{"compound": "InAl₄P₄Sb", "space_group": "Imm2", "method": "r2SCAN", "directionally averaged hole effective mass (harmonic mean) [m_e]": 0.337, "arithmetic mean of the Voigt and Reuss shear moduli [GPa]": 42.30, "isotropic Young's modulus in the Voigt–Reuss–Hill (VRH) scheme [GPa]": 107.6, "Hill-averaged Poisson ratio": 0.271, "empirically estimated Vickers hardness [GPa]": 6.388}
{"compound": "SrPb₂As₂", "space_group": "P-3m1", "method": "EV93", "directionally averaged hole effective mass (harmonic mean) [m_e]": 0.281}
{"compound": "Sc₅AgSe₈", "space_group": "I-4", "method": "mBJ", "directionally averaged hole effective mass (harmonic mean) [m_e]": 0.927}
{"compound": "C16H4Cl4N4", "space_group": "P-1", "system": "at 6 GPa", "method": "LDA", "remark": "doubtful", "directionally averaged hole effective mass (harmonic mean) [m_e]": 1.479}
{"compound": "Kr", "space_group": "Fm-3m", "system": "at 2 GPa", "method": "rSCAN", "remark": "doubtful", "directionally averaged hole effective mass (harmonic mean) [m_e]": 1.465}
{"compound": "CuNCO", "space_group": "Cm", "method": "LDA+U", "remark": "doubtful", "directionally averaged hole effective mass (harmonic mean) [m_e]": 3.323}
{"compound": "rhombohedral perovskite BiAlO₃", "system": "under uniaxial strain of +2.4% in the [11-20] direction, other dimensions fixed", "method": "PBEsol", "remark": "doubtful", "directionally averaged hole effective mass (harmonic mean) [m_e]": 1.665}
{"compound": "Mg₃Sc₂O₆", "space_group": "R3m", "method": "LMBJ", "directionally averaged hole effective mass (harmonic mean) [m_e]": 1.886}
{"compound": "TlAgMnSnCl6", "space_group": "R3", "method": "PBEsol", "directionally averaged hole effective mass (harmonic mean) [m_e]": 0.866, "largest local spin magnetic moment μ_spin [μB]": 4.361, "median optical transition energy E_med [eV]": 5.899}
{"compound": "GeH₃Cl", "space_group": "Cmc2₁", "system": "constrained to the SiH₃Cl lattice", "method": "r2SCAN+D3(BJ)", "remark": "doubtful", "directionally averaged hole effective mass (harmonic mean) [m_e]": 1.416}
{"compound": "BaCdAsF", "space_group": "P4/nmm", "method": "MN15-L", "directionally averaged hole effective mass (harmonic mean) [m_e]": 0.427}
{"compound": "Li₅PTe", "space_group": "P4/mmm", "method": "HSE12", "remark": "doubtful", "directionally averaged hole effective mass (harmonic mean) [m_e]": 0.505}
{"compound": "C4H3BrN2", "space_group": "P21/c", "system": "at 2 GPa", "method": "r2SCAN+D4", "directionally averaged hole effective mass (harmonic mean) [m_e]": 1.528}
{"compound": "Cd₂Hg₂Zn₄SeS₇", "space_group": "Pm", "system": "applied [010]–[001] shear of +4.5%", "method": "r2SCAN", "directionally averaged hole effective mass (harmonic mean) [m_e]": 0.371, "total energy per atom referenced to zero strain [meV atom⁻¹]": 2.431, "shearing stress [GPa]": 0.743}
{"compound": "half-Heusler YNiSb", "system": "-0.8% biaxial strain parallel to (001)", "method": "PBEsol", "remark": "doubtful: the gap is so narrow that the bands may be inverted", "directionally averaged hole effective mass (harmonic mean) [m_e]": 0.266}
{"compound": "Ir2Sn2SeS", "space_group": "Pc", "system": "+2.4% biaxial strain in the (010) plane, other dimensions held", "method": "HSE06", "remark": "doubtful", "directionally averaged hole effective mass (harmonic mean) [m_e]": 0.313}
{"compound": "WOBr₄", "space_group": "I4", "system": "-2.25% biaxial strain in (001), no Poisson relaxation", "method": "LDA", "remark": "doubtful", "directionally averaged hole effective mass (harmonic mean) [m_e]": 0.375, "total energy per atom referenced to zero strain [meV atom⁻¹]": 4.466, "average in-plane stress (tensile positive) [GPa]": -1.482}
{"compound": "ordered Sb₂S₁.₅Se₁.₅", "system": "isolated sheet, biaxial strain ε∥ = +2%", "method": "PBEsol", "directionally averaged hole effective mass (harmonic mean) [m_e]": 0.393, "total energy per atom referenced to zero strain [meV atom⁻¹]": 3.230, "mean normal membrane stress (tension positive) [N/m]": 0.710}
{"compound": "KOsAlH₆", "space_group": "P312", "method": "TASK", "remark": "doubtful", "directionally averaged hole effective mass (harmonic mean) [m_e]": 5.152}
{"compound": "Cs₂PtF₆", "space_group": "Fm-3m", "system": "constrained to the Cs₂NiF₆ lattice", "method": "PBEsol", "remark": "doubtful", "directionally averaged hole effective mass (harmonic mean) [m_e]": 9.044}
{"compound": "AuInS₂", "space_group": "P4₂/m", "system": "-0.5% biaxial strain parallel to (001)", "method": "LAK", "remark": "doubtful", "directionally averaged hole effective mass (harmonic mean) [m_e]": 1.596}
{"compound": "ordered AlAs₀.₅Sb₀.₅", "space_group": "R3m", "method": "LDA", "directionally averaged hole effective mass (harmonic mean) [m_e]": 0.233, "arithmetic mean of the Voigt and Reuss shear moduli [GPa]": 36.34, "isotropic Young's modulus in the Voigt–Reuss–Hill (VRH) scheme [GPa]": 91.54, "C11 [GPa]": 117.4, "C12 [GPa]": 38.45}
{"compound": "Sr₃Mg₂Li₂As₄", "space_group": "P-3m1", "method": "r2SCAN+rVV10", "directionally averaged hole effective mass (harmonic mean) [m_e]": 0.345}
{"compound": "Li₅AgS₄", "space_group": "C2/m", "method": "TM", "remark": "doubtful: the gap is so narrow that the bands may be inverted", "directionally averaged hole effective mass (harmonic mean) [m_e]": 1.515}
{"compound": "orthorhombic FeSi₂", "system": "-1% biaxial strain parallel to (010)", "measured": "unstrained FeSi2 (Cmce): hole mass = 0.9 m_e (multi-band fit to Udono's measured conductivity)", "method": "mTASK", "directionally averaged hole effective mass (harmonic mean) [m_e]": 0.280}
{"compound": "Y6ScAlN8", "space_group": "P2/m", "method": "r2SCAN-L", "directionally averaged hole effective mass (harmonic mean) [m_e]": 0.410, "median optical transition energy E_med [eV]": 4.400}
{"compound": "t-HfO₂", "system": "under uniaxial strain of +1.6% in the [110] direction", "method": "AK13", "remark": "doubtful", "directionally averaged hole effective mass (harmonic mean) [m_e]": 1.700}
{"compound": "La₂TiN₂S₂", "space_group": "I4/mmm", "method": "SCAN+rVV10", "directionally averaged hole effective mass (harmonic mean) [m_e]": 0.318}
{"compound": "NaCdI₃", "space_group": "R-3", "method": "HSE06", "remark": "doubtful", "directionally averaged hole effective mass (harmonic mean) [m_e]": 0.929}
{"compound": "YHCl₂", "space_group": "P6₃/mmc", "system": "under uniaxial strain of +1% in the [1-100] direction, other dimensions fixed", "method": "GLLB-SC", "directionally averaged hole effective mass (harmonic mean) [m_e]": 3.384}
{"compound": "C₄H₅N₃O₂", "space_group": "P1", "system": "under uniaxial strain of +1.5% in the [100] direction", "method": "r2SCAN+rVV10", "directionally averaged hole effective mass (harmonic mean) [m_e]": 1.392}
{"compound": "Zn2SnSiO6", "space_group": "R3", "method": "PBEsol", "directionally averaged hole effective mass (harmonic mean) [m_e]": 2.465}